{"compound": "ordered Ga0.25Al0.75N", "space_group": "Amm2, #38", "system": "-0.5% (001) biaxial strain", "method": "HSE06", "computed min. direct gap [eV]": 4.516, "observed": "Ga0.25Al0.75N (alloy, wurtzite, P63mc): band gap 5.25 eV (film, 300 K, deep-UV photoluminescence)"}
{"compound": "CsRbCaCl4 (cesium rubidium calcium chloride)", "space_group": "I4mm, #107", "system": "+1.2% (001) biaxial strain", "method": "r2SCANh+SOC", "computed min. direct gap [eV]": 6.383}